Simulation summary

chalcopyrite silver aluminum sulfide by r²SCAN → ΔEf -0.91 eV/atom
vacancy-ordered double perovskite potassium hexachlorotitanate (space group Fm-3m, No. 225) by r²SCAN+rVV10 → rigidity modulus 11 GPa, Young's modulus E 27 GPa
Ag2GeS3 (space group Cmc2_1, No. 36) by DD-r²SCANH with spin-orbit coupling → calculated band gap Eg 1.80 eV; vs measured: band gap 2.04 eV (powder, UV-vis diffuse reflectance)
antifluorite potassium hexachlorostannate by r²SCAN+rVV10 → net magnetic moment μ 0.00 μ_B/atom